DFT results

Q: What does DFT-PBE give for Ga2 In2 Se1 Te3 in Fmm2?
A: The lattice parameter a is 6.713 Å, the b lattice parameter is 11.96 Å, the c-axis lattice parameter is 12.08 Å, the ρ is 5.689 g/cm³, the average nearest-neighbor distance is 2.770 Å and the d_min(Se–first shell) is 2.466 Å.

Task: estimate the SevenNet-l3i5 (machine-learned potential) result for ScGaAl2O6 in R3 (R3 order with 50% unlike pairs).
Answer: Debye temperature from elastic constants 722.1 K

Task: estimate the DFT-PBEsol result for O4 Si1 Sn1 in P2 (uniaxial strain ∥ [010]: -4.5%, transverse dimensions constant).
Answer: average nearest-neighbor distance 1.718 Å, d_min(Si–first shell) 1.617 Å and longest Si–X distance (X = first-shell neighbor) 1.648 Å

Q: What does DFT-PBEsol give for BaSnHf2O6 in Pmm2 (+1.6% biaxial strain in the (001) plane)?
A: The V/N is 14.4 Å³ per atom.

Q: What does DFT-r2SCAN give for LuAuGe in P63mc?
A: The heat of formation is -0.83 eV per atom.

Q: What does PBE+D3(BJ) give for S1 Se7 Sn2 Zr2 in Cm ((100)-plane biaxial strain: -1.5%)?
A: The total energy per atom referenced to zero strain is 3.535 meV atom⁻¹ and the mean in-plane stress (negative in compression) is -1.478 GPa.

Q: What does DFT-PBEsol give for SnGeSi6 in Pm (+0.75% uniaxial strain along [010])?
A: The calculated E_g is 0.17 eV.

Task: estimate the DFT-PBEsol result for Ge1 Hf1 N8 Si4 in Pm ((001)-plane biaxial strain: -2.4%) (remark: doubtful).
Answer: directional harmonic mean hole mass ⟨1/m_h*⟩⁻¹ 1.231 mₑ

Task: estimate the DFT (LDA) result for Cd1 Se2 Zn1 in P3m1 (remark: doubtful: it includes the strain energy of another functional's geometry).
Answer: heat of formation -0.56 eV per atom

Task: estimate the SevenNet-0 (machine-learned potential) result for O4 Si1 Zr1 in P-4m2.
Answer: heat of formation -2.54 eV per atom
Experiment gives O4 Si1 Zr1 (zircon, I41/amd) a formation enthalpy of -486 kcal/mol (298 K).

Q: What does DFT-PBE give for Co1 Ni6 Pt1 in R-3m (remark: doubtful: it includes the strain energy of another functional's geometry)?
A: The heat of formation is 0.09 eV per atom.

Task: estimate the PBE+SOC result for rutile GeO2 (P = 3 GPa).
Answer: calculated E_g^dir 1.776 eV
When GeO2 (rutile, P42/mnm) at ambient pressure is measured, the band gap is 4.68 eV (10 K, optical absorption).